- rhombohedral barium titanate, +2% biaxial strain in the (0001) plane: RPBE computed energy gap 2.46 eV [expt.: unstrained BaTiO3 (P4mm): band gap = 3.2 eV]
- ordered Al₀.₅In₀.₅N (space group #166), +1.5% uniaxial strain along [0001]: PBEsol computed energy gap 1.96 eV [expt.: Al0.5In0.5N (alloy, wurtzite, P63mc): optical gap = 2.56 eV (film, sputtered on sapphire, degenerate n-type 10^20-10^21 cm-3, Burstein-Moss shifted)]
- CaMnPb (space group #129): LAK (remark: not the ground state) computed energy gap 0.00 eV
- AgBiGe₂P₄ (space group #82), -1% biaxial strain in the (001) plane: LDA computed energy gap 0.00 eV
- ordered Mg₀.₆Zn₀.₄O (space group #166): PBE0+D4 computed energy gap 4.98 eV
- Sn₂HfTiO₆ (space group #123): PBEsol computed energy gap 1.13 eV
- HfTi3Nb2N6 (space group P3m1): r2SCAN computed energy gap 0.00 eV
- HfNb₃N₄ (space group #25), +0.75% biaxial strain in the (010) plane: PBEsol computed energy gap 0.00 eV
- scheelite-type bismuth arsenate, +2% biaxial strain in the (001) plane: HSE06@PBE computed energy gap 3.95 eV
- TiSiC2 (space group P63mc), -0.8% biaxial strain in the (11-20) plane: PBE computed energy gap 1.18 eV
- HfSi5N8 (space group Pm), +3.6% biaxial strain in the (001) plane, other dimensions held: PBEsol computed energy gap 2.71 eV
- LaAlS₃ (space group #119), on the lattice of LaAlSe3: PBE+D3(BJ) (remark: doubtful: the gap is so narrow that the bands may be crossed or inverted) computed energy gap 0.10 eV
- Bi₃Sb₃SeS₂Te₆, atomically thin sheet, +1.6% biaxial strain in its plane: HSE06@PBE computed energy gap 1.23 eV
- Zn2Ta2O7 (space group Fd-3m): r2SCAN0 computed energy gap 4.54 eV
- ordered Ta₀.₅Nb₀.₅P (space group #44): AM05 computed energy gap 0.00 eV
- RuCu (space group #187): r2SCAN computed energy gap 0.00 eV
- ordered Ge₁.₅Si₁.₅N₄ (space group #174), -2% biaxial strain in the (0001) plane: HSE06@PBE computed energy gap 4.92 eV
- alumina (space group #160): GW (G0W0@PBEsol) computed energy gap 6.38 eV [expt.: Al2O3 (α (sapphire), R-3c): band gap = 8.8 eV]
- Na₂PtC₂ (space group #164): HSE06@PBE computed energy gap 0.98 eV
- AgCuHgI4 (space group P222): HSEsol computed energy gap 1.58 eV
- ordered Sn₀.₂₅Ge₀.₇₅O₂ (space group #12): PBE0@PBE computed energy gap 3.34 eV
- In₄P₂AsSb (space group #160), +0.8% biaxial strain in the (0001) plane: PBE computed energy gap 0.00 eV
- IrAgCu (space group #44), at 3 GPa: LDA computed energy gap 0.00 eV
- tantalum dioxyfluoride (space group #131), +1.5% biaxial strain in the (001) plane: HSE06@PBE computed energy gap 3.80 eV [expt.: unstrained TaO2F (Pm-3m): optical gap = 4.1 eV (powder, diffuse reflectance)]